When W2TiMoSe8 (No. 25) is calculated with GFN1-xTB (tight binding) (remark: doubtful: it relaxed to a cell whose proportions differ from the given one's by over 8%), the volume is 19.0 Å³ per atom.

When AuIn4 (Ccce) is calculated with r2SCAN, the volume is 24.9 Å³ per atom.

We ran MACE-MPA-0 (machine-learned potential) on CuSnO3 (copper stannate) (No. 12) and found that its volume is 13.4 Å³ per atom.

Measurements on PdSi (Pnma) find a volume of 14.51 Å³/atom (diffraction). We ran PBE on MnP-type palladium monosilicide (No. 62) and found that its volume is 15.0 Å³ per atom.

We ran r2SCAN on Ti2V2CN (C2/m) (+1% biaxial strain in the (001) plane) and found that its volume is 11.9 Å³ per atom.

Measurements on AlSb (F-43m) find a volume of 28.86 Å³/atom (diffraction). We ran PBE+D3(BJ) on B3 aluminum antimonide and found that its volume is 29.0 Å³ per atom.

We ran GFN1-xTB (tight binding) on AgCuHgI4 (No. 16) and found that its volume is 36.3 Å³ per atom.

When PbTe (Fm-3m) at ambient pressure is measured, the volume is 33.36 Å³/atom (120 K, diffraction). When rock-salt lead telluride (No. 225) (under an applied pressure of 0.5 GPa) is calculated with r2SCAN, the volume is 34.3 Å³ per atom.

When KAgVO3 (No. 63) is calculated with PBE+U, the volume is 15.8 Å³ per atom.

We ran PBE on WRuCuAl (No. 47) and found that its volume is 14.2 Å³ per atom.

When Al2AsSb (No. 156) (+3% uniaxial strain parallel to [1-100]) is calculated with PBE, the volume is 27.2 Å³ per atom.

We ran r2SCAN on CsScMo2O8 (cesium scandium molybdate) (No. 164) (-1% uniaxial strain parallel to [1-100]) and found that its volume is 19.8 Å³ per atom.